{"compound": "cubic TiMnRhGe", "space_group": "F-43m, #216", "method": "r2SCAN meta-GGA", "bulk modulus [GPa]": 223}
{"compound": "AgCo4MnTe8", "space_group": "F-43m", "method": "DFT (PBEsol)", "density of states N(E) averaged over approximately EF ± 0.4 eV [states/eV per atom]": 0.427, "electron spin polarization in an energy window around EF [%]": -4.96, "maximum atom-resolved spin moment [μB]": 3.501}
{"compound": "rhombohedral Nb3C2", "space_group": "R-3c, #167", "system": "(0001) face, 7.5-Å-thick slab", "method": "r2SCAN+SOC", "surface energy [J/m²]": 3.40}
{"compound": "orthorhombic Sc8BiSbSe6", "space_group": "Cmmm, #65", "method": "HSE06 hybrid DFT", "computed energy band gap [eV]": 0.00}
{"compound": "cubic MoAl", "space_group": "Fd-3m, #227", "method": "HSE06 hybrid DFT", "density of states N(E) averaged over approximately EF ± 0.2 eV [states/eV per atom]": 0.188}
{"compound": "tetragonal NaBeP", "space_group": "P4/nmm, #129", "system": "(100) face, 13.1-Å-thick slab", "method": "HSE06 hybrid DFT", "computed lowest direct band-gap energy E_dir [eV]": 1.998}
{"compound": "scheelite erbium orthovanadate", "system": "(001) face, 5.5-Å-thick slab", "method": "r2SCAN meta-GGA", "maximum atom-resolved spin moment [μB]": 2.949}
{"compound": "Y3Pd", "space_group": "Pnma", "method": "DFT (PBEsol)", "lattice parameter a [angstrom]": 6.949, "length of lattice vector b [angstrom]": 9.551, "c [angstrom]": 6.408, "crystal density [g/cm3]": 5.828, "average nearest-neighbour interatomic distance [angstrom]": 2.816, "smallest interatomic separation [angstrom]": 2.810, "measured": "a = 7.061, b = 9.729, c = 6.443 Å (powder X-ray diffraction, on the paper's own axes)"}
{"compound": "rhombohedral MgSc2Se", "space_group": "R-3m, #166", "method": "DFT (PBEsol)", "bulk modulus [GPa]": 56}
{"compound": "MgHgSe2", "space_group": "Pna21", "method": "HSE06 hybrid DFT", "computed lowest direct band-gap energy E_dir [eV]": 1.710}
{"compound": "orthorhombic GaAlSb2", "space_group": "Pmn21, #31", "method": "DFT (PBEsol)", "lowest zone-center optical phonon frequency (negative if imaginary) [cm^-1]": 39.00}
{"compound": "monoclinic CaH2PbO2Br2", "space_group": "Cm, #8", "system": "(010) face, 5.8-Å-thick slab", "method": "DFT (PBEsol)", "conduction band minimum below the vacuum level [eV]": 3.16}